Computed values

Formula	Symmetry	System	Functional	Remark	Heat of formation [eV per atom]	expt.
CoIrAl2	Pmma, No. 51	-	PET-OMat-S (machine-learned potential)	-	-0.58	-
WNbS4	P-6m2, No. 187	-	LDA	-	-1.12	-
Ga3PSb2	I4/mmm, No. 139	-	PET-OMAD-S (machine-learned potential)	doubtful: it relaxed to a cell whose proportions differ from the given one's by over 8%	0.05	-
CoPt2Ni	P3m1	-	r2SCAN	doubtful: it includes the strain energy of another functional's geometry	-0.02	-
FeCoNi2	Pmma	-	MACE-MPA-0 (machine-learned potential)	-	-0.06	-
In2GaAs3	Cm	Cm order	PET-OMat-S (machine-learned potential)	-	-0.25	-
K4Bi3	Cmcm	-	PET-OMat-S (machine-learned potential)	-	-0.34	-
Mn2Ir3Pt3B2	P4mm	-	PBE	-	-0.09	-
WTiMo2Te8	Pmm2, No. 25	-	PBE	doubtful: it includes the strain energy of another functional's geometry	-0.23	-
Fe2Co3Pt3	R-3m, No. 166	-	SevenNet-0 (machine-learned potential)	-	-0.10	-
MgSc2PbO6	P-6m2, No. 187	-	LDA	doubtful: it includes the strain energy of another functional's geometry	-2.74	-
HfCo2PdSi4	Pm, No. 6	-	PBE	-	-0.42	-
cubic double perovskite Rb2AgSbBr6	-	-	r2SCAN	-	-1.30	-
Al2PAs	R3m	-	PET-OMat-S+D3(BJ) (machine-learned potential)	-	-0.49	-
GeSi2C2	R3m	-	PET-OMat-S (machine-learned potential)	doubtful: it includes the strain energy of another functional's geometry	0.60	-
ZrTaS3Te	P3m1, No. 156	-	LDA	doubtful: it includes the strain energy of another functional's geometry	-1.15	-
Ba2HfZrO6	P4/mmm, No. 123	-	r2SCAN	-	-3.63	-
In2Ga3AlAs6	Cm, No. 8	-	PET-OMat-S (machine-learned potential)	-	-0.30	-
Ga3NSb2	P3m1, No. 156	-	PET-MAD-S 1.6 (machine-learned potential)	-	0.11	-
1T-GeS2	P-3m1	-	PET-OMAD-S (machine-learned potential)	doubtful: it includes the strain energy of another functional's geometry	-0.30	GeS2 (P21/c): formation enthalpy = -125 kJ/mol (at 298 K, by fluorine bomb calorimetry)
Rb2Ni2Ta4O13	C2/m, No. 12	-	PBE+U	-	-2.81	-
Ba2SrTi3O9	Pmm2, No. 25	-	PBEsol	doubtful: it includes the strain energy of another functional's geometry	-3.22	-
TiWCoAl5	P4/mmm, No. 123	-	SevenNet-l3i5 (machine-learned potential)	-	-0.24	-
niobium-germanium (Nb3Ge)	Pm-3m, No. 221	-	PET-OMAD-S (machine-learned potential)	-	-0.22	-
3C-aluminum nitride	-	-	revPBE+D3(BJ)	doubtful: it includes the strain energy of another functional's geometry	-1.49	AlN (P63mc): formation enthalpy = -76.47 kcal/mol (single crystal, 298.15 K, direct nitridation calorimetry)
LaAlSi	I41md	-	PET-MAD-S 1.6 (machine-learned potential)	-	-0.73	-
TaVC2	R-3m, No. 166	-	PBE	-	-0.53	-
ordered PbS0.25Se0.75	Imma, No. 74	-	PBE	doubtful: it includes the strain energy of another functional's geometry	-0.55	-
ordered AlAs0.5Sb0.5	P-4m2, No. 115	-	PBEsol	-	-0.25	-
PdAgSn8	C222, No. 21	-	LDA	doubtful: it includes the strain energy of another functional's geometry	-0.11	-
Ba2HgGeO5	Pmm2	-	r2SCAN	-	-1.88	-
CuGaBr4	C2/m, No. 12	-	r2SCAN	doubtful: it includes the strain energy of another functional's geometry	-0.77	-